Calculated properties

## hexagonal Hf$_{3}$Zr$_{3}$FeSn$_{2}$ in P-62m
PET-OMat-S (machine-learned potential) results
Hill shear modulus: 56.57 GPa
aggregate Young's modulus Y (VRH): 144.6 GPa
elastic stiffness constant C$_{11}$: 183.6 GPa
elastic stiffness constant C$_{12}$: 71.73 GPa
elastic stiffness constant C$_{13}$: 82.45 GPa
elastic stiffness constant C$_{33}$: 142.6 GPa

## orthorhombic BaCu$_{2}$Ga$_{5}$ in Immm
PET-OMat-S (machine-learned potential) results
Hill shear modulus: 34.81 GPa
aggregate Young's modulus Y (VRH): 86.43 GPa
Poisson's ratio (Hill): 0.241
speed of sound (longitudinal, polycrystalline): 3.946 km/s
polycrystalline transverse sound velocity: 2.303 km/s
Debye temperature from elastic wave velocities: 283.1 K

## triclinic ordered Cs$_{2}$AuCuTe$_{0.5}$SeS$_{0.5}$ in P1
PET-OMAD-S (machine-learned potential) results
Hill shear modulus: 6.17 GPa
aggregate Young's modulus Y (VRH): 16.25 GPa
maximum zone-centre phonon frequency ω$_{max}$ of the modelled cell: 374.5 1/cm
energy relative to the composition-weighted average of Cs$_{2}$AuCuTeSe and Cs$_{2}$AuCuSeS in their Cm forms: 3.184 meV/atom
Poisson's ratio (Hill): 0.316
speed of sound (longitudinal, polycrystalline): 2.126 km/s

## tetragonal ordered Mg$_{0.8}$Zn$_{0.2}$Se in I-4m2
PET-OMat-S (machine-learned potential) results
Hill shear modulus: 17.05 GPa
aggregate Young's modulus Y (VRH): 45.54 GPa
elastic stiffness constant C$_{11}$: 74.35 GPa
elastic stiffness constant C$_{12}$: 24.29 GPa
elastic stiffness constant C$_{13}$: 39.04 GPa
elastic stiffness constant C$_{33}$: 61.71 GPa

## YbHg2 in P6/mmm
PET-OMat-S (machine-learned potential) results
Hill shear modulus: 21.06 GPa
aggregate Young's modulus Y (VRH): 57.14 GPa
elastic stiffness constant C$_{11}$: 119.8 GPa
elastic stiffness constant C$_{12}$: 60.59 GPa
elastic stiffness constant C$_{13}$: 44.07 GPa
elastic stiffness constant C$_{33}$: 79.66 GPa

## PdPt4Ag3 in Amm2
EAM (force field) results
Hill shear modulus: 52.06 GPa
aggregate Young's modulus Y (VRH): 142.6 GPa
maximum zone-centre phonon frequency ω$_{max}$ of the modelled cell: 197.9 1/cm
energy relative to the composition-weighted average of Pt$_{5}$Ag$_{3}$ and Pd$_{5}$Ag$_{3}$ in their Amm2 forms: -13.69 meV/atom
Poisson's ratio (Hill): 0.370
speed of sound (longitudinal, polycrystalline): 3.912 km/s

## perovskite barium stannate
HSE06 results
Hill shear modulus: 102.2 GPa
aggregate Young's modulus Y (VRH): 252.8 GPa
Poisson's ratio (Hill): 0.236
speed of sound (longitudinal, polycrystalline): 6.408 km/s
polycrystalline transverse sound velocity: 3.765 km/s
Debye temperature from elastic wave velocities: 515.5 K
experiment: shear modulus 99.9 GPa (ceramic, 298 K, 95% dense), Young's modulus 244 GPa (powder, ultrasonic pulse-echo), Poisson's ratio 0.22 (cubic, ceramic, 298 K, about 95% dense, derived from measured E and G), longitudinal speed of sound 6373 m/s, or 6.373 km/s (ceramic, 95% dense, ultrasonic pulse-echo), transverse speed of sound 3.81 km/s (at 95% of the theoretical density, at room temperature, by ultrasonic pulse-echo, on a sintered polycrystal), Debye temperature 522 K (cubic, ceramic, from elastic constants, about 95% dense, ultrasonic pulse-echo)

## Ni6Co3Cu2Al in Immm
MACE-MPA-0 (machine-learned potential) results
Hill shear modulus: 87.30 GPa
aggregate Young's modulus Y (VRH): 225.9 GPa
maximum zone-centre phonon frequency ω$_{max}$ of the modelled cell: 315.9 1/cm
energy relative to the composition-weighted average of Ni$_{6}$Cu$_{5}$Al and Ni$_{6}$Co$_{5}$Al in their Immm forms: 32.80 meV/atom
Poisson's ratio (Hill): 0.293
speed of sound (longitudinal, polycrystalline): 5.968 km/s

## Mg2AlGaS5 in C2/m
MACE-MPA-0+D3(BJ) (machine-learned potential) results
Hill shear modulus: 27.51 GPa
aggregate Young's modulus Y (VRH): 69.96 GPa
maximum zone-centre phonon frequency ω$_{max}$ of the modelled cell: 544.0 1/cm
energy relative to the composition-weighted average of Mg$_{2}$Ga$_{2}$S$_{5}$ and Mg$_{2}$Al$_{2}$S$_{5}$ in their P-3m1 forms: -4.148 meV/atom
Poisson's ratio (Hill): 0.271

## orthorhombic ScTiNi in Pnma
PET-OMat-S (machine-learned potential) results
Hill shear modulus: 37.17 GPa
aggregate Young's modulus Y (VRH): 99.26 GPa
Poisson's ratio (Hill): 0.335
speed of sound (longitudinal, polycrystalline): 5.493 km/s
polycrystalline transverse sound velocity: 2.735 km/s
Debye temperature from elastic wave velocities: 356.2 K

## monoclinic Cd$_{4}$Zn$_{2}$Se$_{3}$STe$_{2}$ in Cm
MACE-MPA-0 (machine-learned potential) results
Hill shear modulus: 14.04 GPa
aggregate Young's modulus Y (VRH): 37.69 GPa
maximum zone-centre phonon frequency ω$_{max}$ of the modelled cell: 240.7 1/cm
energy relative to the composition-weighted average of Cd$_{2}$ZnS$_{2}$Te and Cd$_{2}$ZnSe$_{2}$Te in their P3m1 forms: 10.60 meV/atom
Poisson's ratio (Hill): 0.342
speed of sound (longitudinal, polycrystalline): 3.362 km/s

## tetragonal Zr$_{2}$NbSi$_{2}$ in P4/mbm
SevenNet-l3i5 (machine-learned potential) results
Hill shear modulus: 69.13 GPa
aggregate Young's modulus Y (VRH): 179.6 GPa
elastic stiffness constant C$_{11}$: 234.3 GPa
elastic stiffness constant C$_{12}$: 121.6 GPa
elastic stiffness constant C$_{13}$: 104.0 GPa
elastic stiffness constant C$_{33}$: 217.2 GPa

## tetragonal NiPt$_{5}$Al$_{2}$ in I4/mmm
EAM (force field) results
Hill shear modulus: 65.30 GPa
aggregate Young's modulus Y (VRH): 179.1 GPa
maximum zone-centre phonon frequency ω$_{max}$ of the modelled cell: 301.3 1/cm
Poisson's ratio (Hill): 0.372
speed of sound (longitudinal, polycrystalline): 4.526 km/s
polycrystalline transverse sound velocity: 2.046 km/s

## monoclinic IrRhAl$_{6}$ in C2/m
PET-MAD-S 1.6 (machine-learned potential) results
Hill shear modulus: 59.59 GPa
aggregate Young's modulus Y (VRH): 156.0 GPa
maximum zone-centre phonon frequency ω$_{max}$ of the modelled cell: 426.2 1/cm
energy relative to the composition-weighted average of IrAl$_{3}$ and RhAl$_{3}$ in their P63/mmc forms: 0.040 meV/atom
Poisson's ratio (Hill): 0.309
speed of sound (longitudinal, polycrystalline): 5.891 km/s

## Hg8Zn4Se6TeS5 in Cm
Stillinger-Weber (force field) results
Hill shear modulus: 23.18 GPa
aggregate Young's modulus Y (VRH): 62.02 GPa
maximum zone-centre phonon frequency ω$_{max}$ of the modelled cell: 411.0 1/cm
energy relative to the composition-weighted average of Hg$_{4}$Zn$_{2}$Se$_{3}$Te$_{3}$ and Hg$_{4}$Zn$_{2}$Se$_{3}$S$_{3}$ in their P3m1 forms: 5.239 meV/atom
Poisson's ratio (Hill): 0.338
speed of sound (longitudinal, polycrystalline): 3.631 km/s

## cubic ordered Mg$_{0.5}$Zn$_{0.5}$Sc in Fm-3m
PET-OMAD-S (machine-learned potential) results
Hill shear modulus: 31.29 GPa
aggregate Young's modulus Y (VRH): 80.02 GPa
elastic stiffness constant C$_{11}$: 77.41 GPa
elastic stiffness constant C$_{12}$: 51.72 GPa
elastic stiffness constant C$_{44}$: 55.91 GPa
Poisson's ratio (Hill): 0.279